Computed values

formula	symmetry	case	functional	remark	result	experimental value
orthorhombic CaMgP<sub>2</sub>Sr(021) surface	Cmc2<sub>1</sub>, orthorhombic	-	DFT-r2SCAN	may be polar	surface energy 0.9 J/m²	-
Nb3SiN	Cmcm	-	DFT-r2SCAN	-	net moment 0.0 μB per atom	-
NdTaO4	C2/c	-	DFT-r2SCAN	-	shear modulus 68 GPa; Young's modulus 176 GPa	-
orthorhombic BeC<sub>7</sub>Si<sub>4</sub>V<sub>20</sub>(130) surface	Cmm2, orthorhombic	-	DFT-r2SCAN	-	surface energy 3.1 J/m²	-
monoclinic InSbSe	C2/m, monoclinic	-	r²SCAN+rVV10	-	shear modulus 12 GPa; Young's modulus 30 GPa	-
monoclinic Mg<sub>2</sub>Te<sub>3</sub>Zn	Cc, monoclinic	-	DFT-HSE06	-	theoretical least direct gap 2.93 eV	-
orthorhombic Ge<sub>4</sub>La<sub>3</sub>Pd<sub>4</sub>	Immm, orthorhombic	neutral La monovacancy (VLa), La-rich growth conditions	DFT-r2SCAN	-	defect formation energy 4.3 eV	-
Er<sub>2</sub>MgSe<sub>4</sub> spinel	-	-	r²SCAN+rVV10	-	volume 27 Å³ per atom	-
trigonal Al<sub>2</sub>Fe<sub>3</sub>Si	P-3m1, trigonal	-	DFT-r2SCAN	-	density 6.17 g/cm³; energy above competing phases 66 meV/atom; cohesive energy 4.51 eV/atom; states at Fermi level 0.46 per eV per atom	-
hexagonal AgSeY<sub>2</sub>	P6<sub>3</sub>/mmc, hexagonal	-	DFT-r2SCAN	-	density 5.96 g/cm³; energy above competing phases 108 meV/atom; cohesive energy 4.48 eV/atom; states at Fermi level 0.70 per eV per atom	-
triclinic AsCuO<sub>4</sub>Pb	P-1, triclinic	-	r²SCAN+rVV10	-	shear modulus 21 GPa; Young's modulus 54 GPa	-
CuHg2AlSe4	I-4	-	the study of doping limits (r²SCAN, against HSE06's band edges)	-	n-type doping limit below the conduction-band bottom -0.137 eV; p-type doping limit above the valence-band top 0.26 eV	-
bcc Ta(110) surface	-	-	DFT-r2SCAN	on (110)	barrier to splitting adsorbed H2O in r2SCAN 0.10 eV; transition-state energy for splitting H2O in r2SCAN -0.58 eV; energy of H2O's fragments side by side in r2SCAN -3.27 eV	-
AlB2-type B<sub>2</sub>Sc	P6/mmm, hexagonal	non-spin-polarized	DFT-r2SCAN	-	energy of formation -0.9 eV per atom	B2Sc (P6/mmm): formation enthalpy = -307 kJ/mol (298 K, solute-solvent drop calorimetry)
Be2GeO4	R-3	-	DFT-r2SCAN	-	volume 9 Å³ per atom	-
orthorhombic Cu<sub>2</sub>GeS<sub>2</sub>Te	Imm2, orthorhombic	-	DFT-r2SCAN	-	energy of formation -0.3 eV per atom	-